When tetragonal YAg2Pb2 (space group No. 139) is calculated with PET-OMAD-S (machine-learned potential), the volume per atom is 24 Å³ per atom.
When ZrFeRu4 (space group F-43m) is calculated with GGA-PBEsol, the volume per atom is 15 Å³ per atom.
When kotulskite (PdTe) (space group P63/mmc) is calculated with r²SCAN, the volume per atom is 22 Å³ per atom. When PdTe (P63/mmc) is measured, the volume is 21.17 Å³/atom (diffraction).
When trigonal Fe7Pd2 (space group No. 164) is calculated with SOGGA11, the volume per atom is 13 Å³ per atom.
When fergusonite YNbO4 is calculated with CHGNet 0.3.0 (machine-learned potential), the volume per atom is 13 Å³ per atom. Experimentally, YNbO4 (C2/c) has a volume of 12.22 Å³/atom (diffraction).
When C4H2N4S4 (space group C2/c) (at 3 GPa) is calculated with r²SCAN+D3(BJ), the volume per atom is 12 Å³ per atom. Experiment gives C4H2N4S4 (C2/c) at ambient pressure a volume of 15.05 Å³/atom (291 K, diffraction).
When orthorhombic Pt3Au5 (space group No. 65) is calculated with GGA-PBEsol, the volume per atom is 16 Å³ per atom.
We ran r²SCAN on Hf3B4 (space group Immm) (at 5 GPa) and found that its volume per atom is 11 Å³ per atom.
When orthorhombic Ti5Ir6Al (space group No. 71) is calculated with HSE12, the volume per atom is 14 Å³ per atom.
When Si2CN4 (space group Aea2) (-1.5% biaxial strain in the (010) plane) is calculated with r²SCAN, the volume per atom is 13 Å³ per atom.
We ran PET-OMat-S (machine-learned potential) on monoclinic CdHgZn2Te4 (space group No. 8) (-0.5% biaxial strain parallel to (001)) and found that its volume per atom is 33 Å³ per atom.
We ran r²SCAN on monoclinic Ta2TiVC3 (space group No. 8) and found that its volume per atom is 12 Å³ per atom.
When rhombohedral HgSc4As4Se (space group No. 160) is calculated with r²SCAN, the volume per atom is 29 Å³ per atom.
When orthorhombic Y6Rh2Al5GaGe4 (space group No. 38) is calculated with r²SCAN, the volume per atom is 20 Å³ per atom.
When cubic NaSrSnBiO6 (space group No. 216) is calculated with MACE-MPA-0 (machine-learned potential), the volume per atom is 14 Å³ per atom.
When rhombohedral Sc5C (space group No. 166) is calculated with r²SCAN, the volume per atom is 22 Å³ per atom.
We ran PET-OMAD-S (machine-learned potential) on rhombohedral MgCd2ZnTe4 (space group No. 160) (-0.75% biaxial strain parallel to (0001)) and found that its volume per atom is 32 Å³ per atom.
We ran HSE06 on MgCeNi2P2 (space group P-3m1) and found that its volume per atom is 15 Å³ per atom.
When Ta5Ru (space group Cmmm) is calculated with rVV10, the volume per atom is 18 Å³ per atom.
When monoclinic MgZnZr2P4O16 (space group No. 12) is calculated with r²SCAN, the volume per atom is 12 Å³ per atom.
We ran GFN1-xTB (tight binding) on Sn4CSi3 (space group Amm2) (-0.5% biaxial strain in the (001) plane) and found that its volume per atom is 23 Å³ per atom.
We ran r²SCAN on orthorhombic Pb2SnS3 (space group No. 59) (+0.5% biaxial strain parallel to (001)) and found that its volume per atom is 27 Å³ per atom.
We ran rev-vdW-DF2 on orthorhombic SiS2 (space group Ibam) (remark: doubtful: it relaxed to a cell whose proportions differ from the given one's by over 8%) and found that its volume per atom is 24 Å³ per atom. When it is measured, the volume is 24.65 Å³/atom (diffraction).
We ran HSE06 on Ta2CoNiSi2 (space group R-3m) and found that its volume per atom is 15 Å³ per atom.
When cubic PdPt3Sn8 (space group No. 221) is calculated with SevenNet-l3i5 (machine-learned potential), the volume per atom is 24 Å³ per atom.
When tetragonal Ti4W5 (space group No. 139) is calculated with EAM (force field), the volume per atom is 17 Å³ per atom.
We ran r²SCAN-L on cubic TeSe (space group No. 225) and found that its volume per atom is 27 Å³ per atom.
When Ge4SiC3 (space group Pmm2) (at 2 GPa) is calculated with rev-vdW-DF2, the volume per atom is 16 Å³ per atom.
When monoclinic Rb2K2Zn2SiGe (space group No. 8) (67% unlike-species pairs, Cm ordering) is calculated with GGA-PBEsol, the volume per atom is 32 Å³ per atom.
We ran GGA-PBEsol on Nb8Fe (space group Fmmm) (at 2 GPa) and found that its volume per atom is 16 Å³ per atom.
We ran SevenNet-l3i5 (machine-learned potential) on rhombohedral YCuF6 (space group No. 148) and found that its volume per atom is 15 Å³ per atom.
When cubic GeF4 (space group No. 217) is calculated with PET-OMAD-S+D3(BJ) (machine-learned potential), the volume per atom is 16 Å³ per atom. Experimentally, it has a volume of 16.50 Å³/atom (diffraction).